{"compound": "SiC2N4", "space_group": "Pn-3m", "method": "DFT-HSE06", "atomic volume [Å3/atom]": 20.9}
{"compound": "Ga4N3As", "space_group": "Cm", "method": "DFT (LDA)", "atomic volume [Å3/atom]": 13.6}
{"compound": "Sn5SSe2Te2", "space_group": "R-3m", "method": "DFT-r2SCAN", "atomic volume [Å3/atom]": 28.5}
{"compound": "MnP-type CoP", "method": "rev-vdW-DF2", "atomic volume [Å3/atom]": 11.5, "experiment": "volume = 11.66 Å³/atom (diffraction)"}
{"compound": "AlB2-type HfB2", "space_group": "P6/mmm", "method": "DFT (LDA)", "atomic volume [Å3/atom]": 9.6, "experiment": "volume = 9.90 Å³/atom (diffraction)"}
{"compound": "CsZn4P3", "space_group": "R-3m", "method": "DFT-PBEsol", "atomic volume [Å3/atom]": 20.6, "experiment": "CsZn4P3 (P4/mmm): volume = 21.56 Å³/atom (200 K, diffraction)"}
{"compound": "SrMgCu2As2", "space_group": "P-3m1", "method": "DFT-HSE06", "atomic volume [Å3/atom]": 19.2}
{"compound": "PbB2Se4", "space_group": "I422", "method": "DFT-r2SCAN", "atomic volume [Å3/atom]": 22.3}
{"compound": "orthorhombic CsPbBr3", "space_group": "Pnma", "system": "uniaxial [001] strain of +0.8%", "method": "DFT (LDA)", "atomic volume [Å3/atom]": 34.3, "experiment": "unstrained CsPbBr3 (Pnma): volume = 39.66 Å³/atom (293 K, diffraction)"}
{"compound": "TiNbMoGe", "space_group": "P4mm", "method": "r2SCAN+rVV10", "atomic volume [Å3/atom]": 16.1}
{"compound": "SiS2", "space_group": "Fdd2", "method": "DFT-PBEsol", "atomic volume [Å3/atom]": 25.2, "experiment": "SiS2 (I-42d): volume = 21.34 Å³/atom (diffraction)"}
{"compound": "BaLuO6Br", "space_group": "P312", "method": "SevenNet-l3i5 (machine-learned potential)", "atomic volume [Å3/atom]": 16.3}
{"compound": "HfZr3Cl8", "space_group": "R3m", "method": "optB88-vdW", "atomic volume [Å3/atom]": 21.3}
{"compound": "Ag8SnGe3", "space_group": "P1", "method": "DFT-PBEsol", "atomic volume [Å3/atom]": 17.5}
{"compound": "TaNi4Cu", "space_group": "F-43m", "method": "TM", "atomic volume [Å3/atom]": 11.7}
{"compound": "Be2HF3", "space_group": "C2", "method": "DFT-HSE06", "atomic volume [Å3/atom]": 12.2}
{"compound": "Hf2VRh9", "space_group": "P-3m1", "method": "DFT-PBEsol", "atomic volume [Å3/atom]": 14.3}
{"compound": "8H-ZnS", "space_group": "P63mc", "method": "Stillinger-Weber (force field)", "atomic volume [Å3/atom]": 19.7, "experiment": "volume = 19.71 Å³/atom (8-layer polytype, diffraction)"}
{"compound": "Ba2OsBiO6", "space_group": "R-3", "system": "uniaxial [1-100] strain of -0.75%", "method": "SOGGA", "remark": "not the ground state; doubtful: the cells may differ in a second way, such as a distortion that only some of them made, so their differences needn't come from the stated change", "atomic volume [Å3/atom]": 15.1}
{"compound": "Mg3Y", "space_group": "Pm-3m", "method": "WC", "atomic volume [Å3/atom]": 24.8}
{"compound": "Sr2CuInO3Te", "space_group": "P4/nmm", "method": "DFT-r2SCAN", "atomic volume [Å3/atom]": 18.0}
{"compound": "Hg4SeTe3", "space_group": "R-3m", "method": "DFT-r2SCAN", "atomic volume [Å3/atom]": 27.1}
{"compound": "In4N3P", "space_group": "P3m1", "method": "PET-OMat-S (machine-learned potential)", "atomic volume [Å3/atom]": 18.4}
{"compound": "NiAs-type TiAs", "method": "DFT-PBEsol", "atomic volume [Å3/atom]": 17.1}